Task: estimate the DFT (PBEsol) result for hexagonal tantalum phosphide (space group P63mc, #186).
Answer: E_f -0.09 eV atom⁻¹

Task: estimate the r2SCAN meta-GGA result for rock salt nickel oxide (pressurized to 20 GPa) (remark: doubtful).
Answer: DOS within ~0.2 eV of EF 0.831 states/eV per atom and Fermi-surface average of vF 4.387 10⁵ m/s

Q: What does WC give for hexagonal Bi1 Li6 N1 (space group P-6m2, #187)?
A: The DOS within ~0.2 eV of EF is 0.051 states/eV per atom.

Task: estimate the DFT (PBEsol) result for orthorhombic strontium orthoplumbate (space group Pbam, #55).
Answer: mean atomic volume 15.5 Å³/atom
As measured, it has a volume of 15.47 Å³/atom (diffraction).

Task: estimate the DFT-LDA result for cubic Br3 Cl1 Na4 (space group Pm-3m, #221) (pressurized to 1 GPa).
Answer: hole effective mass (harmonic mean over directions) 0.936 mₑ

Q: What does PET-OMAD-S (machine-learned potential) give for monoclinic Cd1 Ga3 O12 Sc3 Zn2 (space group Cm, #8) (-3% [010] uniaxial strain)?
A: The mean atomic volume is 11.4 Å³/atom.

Task: estimate the DFT (PBE) result for monoclinic In3 N7 Sc4 (space group C2/m, #12) (+2% [010] uniaxial strain).
Answer: length of lattice vector a 10.24 Å, unit-cell parameter b 4.690 Å, lattice parameter c 7.229 Å, D_calc 6.017 g/cm3, mean distance to the closest neighbouring atom 2.242 Å and minimum first-shell distance around N 2.198 Å

Task: estimate the DFT (PBE) result for monoclinic In1 N4 Sc3 (space group C2/m, #12).
Answer: E_f -1.39 eV atom⁻¹